Simulation summary

HSE06+D3 run on C₁₀H₈BrNO₂S (space group P1̄, no. 2) finished: calculated band gap = 4.64 eV
PBEsol run on Sc₅Ge₃ (space group P6₃/mcm, no. 193), +1.6% [11̄00] uniaxial strain finished: density of states within about 0.4 eV of the Fermi level = 0.687 states/eV per atom, energy relative to the unstrained cell = 2.904 meV/atom, uniaxial stress, positive in tension = 2.929 GPa
HISS run on SbBS (space group R3̄m, no. 166) finished: density of states within about 0.2 eV of the Fermi level = 0.099 states/eV per atom
HSE06 run on BaAgCrTe₃ (space group P2₁/m, no. 11), magnetic moments reversed on every other (010) plane (remark: doubtful: it includes the strain energy of another functional's geometry) finished: energy relative to the ferromagnetic start = 32.26 meV per Cr atom
LDA run on Hg₄P₆N₁₂S (space group I4̄3m, no. 217) finished: calculated smallest direct gap = 2.097 eV
rVV10 run on C4MnNSe5 (space group C2/c) finished: volume = 24.4 Å³ per atom
PBEsol run on Mg₃Zn₃Se₄Te₂ (space group P3m1, no. 156) (remark: without LO-TO splitting) finished: highest zone-center phonon frequency = 330 cm⁻¹
PBEsol run on AgSc₂AsSe₂ (space group I4̄m2, no. 119) finished: hole mass (harmonic mean over directions) = 0.857 m_e, shear modulus (Hill average) = 6.48 GPa, Young's modulus (Hill average) = 18.72 GPa, elastic constant C11 = 73.65 GPa, elastic constant C12 = 52.50 GPa
PBEsol run on Cu2CdGeTe4 (space group C2) finished: energy relative to the I-42m order = 12.57 meV/atom
MACE-MPA-0 (machine-learned potential) run on Al₆O (space group R3̄m, no. 166) finished: volume = 21.7 Å³ per atom
PBEsol run on Pt₄NiCu₃ (space group P4/mmm, no. 123), +3% axial strain along [100] at fixed cross-section finished: net magnetic moment = 0.19 μB per atom
PBEsol run on NiTi₂S₄ (space group C2/m, no. 12) finished: density of states within about 0.4 eV of the Fermi level = 0.445 states/eV per atom, shear modulus (Hill average) = 64.67 GPa, Young's modulus (Hill average) = 160.9 GPa, Poisson's ratio (Hill average) = 0.244, longitudinal speed of sound in a polycrystal = 6.598 km/s, transverse speed of sound in a polycrystal = 3.838 km/s
HSE06 run on Cs2Rb2KCuSb2 (space group R-3m), -2% biaxial strain in the (10-10) plane finished: calculated smallest direct gap = 1.547 eV, energy relative to the unstrained cell = 2.883 meV/atom, mean in-plane stress, positive in tension = -0.545 GPa
r2SCAN run on cubic double perovskite Ba₂MgWO₆ finished: density = 7.196 g/cm³, mean distance to the nearest neighbour = 2.142 Å, lattice constant a = 8.114 Å, mean distance from the Ba site to its 8 nearest neighbours = 2.870 Å [experiment: a = 8.112 Å (single crystal, 300 K, single-crystal X-ray diffraction)]
SCAN run on Pd₂Si (space group P6₃/mmc, no. 194), in the Co₂Si lattice finished: density of states within about 0.2 eV of the Fermi level = 0.297 states/eV per atom
optB88-vdW run on C10H10Br4N2Pt (space group C2/m) (remark: doubtful: it includes the strain energy of another functional's geometry) finished: formation energy = -0.19 eV per atom
MACE-MPA-0 (machine-learned potential) run on Ag₂ZnSnSTe₃ (space group Cm, no. 8) finished: formation energy = -0.27 eV per atom
r2SCAN run on TiPtO₄ (space group Imm2, no. 44) (remark: doubtful: it includes the strain energy of another functional's geometry) finished: formation energy = -1.98 eV per atom
WC run on FeIr₂ (space group Fmmm, no. 69) finished: calculated band gap = 0.00 eV
HSE06+D3(BJ) run on LuInO₃ (space group Cmc2₁, no. 36) finished: calculated band gap = 2.94 eV
revTPSS run on Sc₂CdS₄ thiospinel finished: volume = 22.4 Å³ per atom
r²SCAN+rVV10 run on Hf2TiNi4Ge4 (space group Immm), +0.8% uniaxial strain along [010] finished: density of states within about 0.4 eV of the Fermi level = 0.404 states/eV per atom, energy relative to the unstrained cell = 0.535 meV/atom, uniaxial stress, positive in tension = 1.629 GPa
r2SCAN run on Cd₂Pb₂SSe₂Te (space group Amm2, no. 38) (remark: doubtful) finished: mean electron effective mass = 0.36 electron masses
LDA run on tetragonal PtS, biaxial ε∥ = -0.75%, (001) plane finished: hole mass (harmonic mean over directions) = 0.295 m_e, energy relative to the unstrained cell = 1.026 meV/atom, mean in-plane stress, positive in tension = -1.227 GPa